Computed values

wurtzite AlSb (P63mc) was studied in PET-OMat-S (machine-learned potential), where its volume equals 30 Å³/atom. When AlSb (F-43m) is measured, the volume is 28.86 Å³/atom (diffraction). Within SCAN, Sc2MgTl (Fm-3m) is found to have a volume of 22 Å³/atom. Within PBEsol, BeTe (F-43m) is found to have a volume of 22 Å³/atom. Ta3Si5 (P4/mmm) (at 5 GPa) was studied in PET-OMat-S (machine-learned potential), where its volume equals 15 Å³/atom. T2-Mo5B2Si was studied in PBEsol, where its volume equals 12 Å³/atom. Measurements on Mo5B2Si (I4/mcm) find a volume of 12.46 Å³/atom (diffraction). Mn2CoNi (P2/m) (ε_biax = +1.2% in the (001) plane) was studied in MEAM (force field), where its volume equals 12 Å³/atom. Within PBEsol, CsBiO3 (Pm-3m) (-2.4% uniaxial strain along [001]) is found to have a volume of 16 Å³/atom. LaLuN2 (P4/mmm) was studied in PET-OMat-S (machine-learned potential), where its volume equals 16 Å³/atom. Within PBEsol, CoNiSe2 (P-3m1) (-1% biaxial strain in the (0001) plane) is found to have a volume of 14 Å³/atom. Within LDA, Mn (Fm-3m) (at 6 GPa) is found to have a volume of 10 Å³/atom. In the lab, Mn (I-43m) at ambient pressure shows a volume of 12.20 Å³/atom (diffraction). GeSi7C8 (R3m) was studied in PBE, where its volume equals 11 Å³/atom. Pb2ZrSnO6 (Fm-3m) was studied in AM05, where its volume equals 14 Å³/atom.